Hf₃Zn₂Sn intermetallic (P4/mmm) by r²SCAN-L -> volume 19.1 Å³ per atom
cotunnite HfO2 (Pnma) by LDA -> volume 9.5 Å³ per atom [experimental value: HfO2 (P21/c): volume = 11.53 Å³/atom (diffraction)]
MoRh₆Ga intermetallic (P4/mmm) by SevenNet-l3i5 (machine-learned potential) -> volume 14.3 Å³ per atom
AsS₂Sb₃Se₄ (Cm) by r²SCAN+D3(BJ) -> volume 25.5 Å³ per atom
ZrV₂C₂ (zirconium vanadium carbide) (R-3m) by r²SCAN+SOC -> volume 11.8 Å³ per atom
Mg4AsPN6 (Cm) by PET-OMAD-S (machine-learned potential) -> volume 11.5 Å³ per atom
YScAu₂Ge₂ (yttrium scandium gold germanide) (P3m1), -0.8% biaxial strain in the (0001) plane by HSE06 -> volume 19.5 Å³ per atom
As₂CuO₂Y₂Zn (P-4m2), +1.6% biaxial strain in the (110) plane by PBEsol -> volume 16.7 Å³ per atom